C4H4N6O5 (space group P21/c) was studied in HSE06+D3, where its volume equals 9.7 Å³ per atom. Measurements on it find a volume of 9.84 Å³/atom (294 K, diffraction).

Nb<sub>3</sub>Ru<sub>2</sub>Mo<sub>3</sub> (space group Immm) was studied in HSE06 hybrid DFT, where its volume equals 15.7 Å³ per atom.

LaPtInO<sub>6</sub> (space group P312) was studied in r2SCAN meta-GGA, where its volume equals 14.3 Å³ per atom.

Within MACE-MPA-0 (machine-learned potential), La2IrO5 (space group I4/m) (+1.6% biaxial strain in the (100) plane) is found to have a volume of 15.5 Å³ per atom.